Simulation summary

According to LAK, Tc2N in P63/mmc (remark: doubtful: it includes the strain energy of another functional's geometry) has a heat of formation of -0.2 eV atom⁻¹. According to r²SCAN, Ca₅CdO₆ in Cm (remark: doubtful: it includes the strain energy of another functional's geometry) has a heat of formation of -2.8 eV atom⁻¹. According to PW91, hexagonal Mg₂Ni (remark: doubtful: it includes the strain energy of another functional's geometry) has a heat of formation of -0.2 eV atom⁻¹. Experimentally, it has a formation enthalpy of -39.57 kJ/mol (calorimetry). According to GGA-PBE, Ti₂VCN₂ in P3̄m1 (remark: doubtful) has a heat of formation of -1.2 eV atom⁻¹. According to SevenNet-l3i5 (machine-learned potential), CoNi₃Al₈ in P4/mmm has a heat of formation of -0.4 eV atom⁻¹. According to DFT-LDA, Ge₂SSe in Pmn2₁ (remark: doubtful: it includes the strain energy of another functional's geometry) has a heat of formation of -0.3 eV atom⁻¹. According to PET-OMAD-S+D3(BJ) (machine-learned potential), In₄Se₃S in P3m1 has a heat of formation of -0.5 eV atom⁻¹. At the GGA-PBEsol level, FeNbS₄ in P6̄m2 (remark: doubtful: it includes the strain energy of another functional's geometry) shows a heat of formation of -0.7 eV atom⁻¹. According to PBE+U, EuZnW₂O₈ in P2/c has a heat of formation of -2.4 eV atom⁻¹. At the LAK level, SnS₂ in I4̄2d (remark: doubtful: it includes the strain energy of another functional's geometry) shows a heat of formation of -0.5 eV atom⁻¹. Measurements on SnS2 (P-3m1) find a formation enthalpy of -167 kJ/mol (298 K). At the PBE+D3 level, a 2D form of Bi₄S₃Se₃ (remark: doubtful: it includes the strain energy of another functional's geometry) shows a heat of formation of -0.3 eV atom⁻¹. At the r²SCAN level, AlTaO₄ in Pnc2 shows a heat of formation of -3.2 eV atom⁻¹.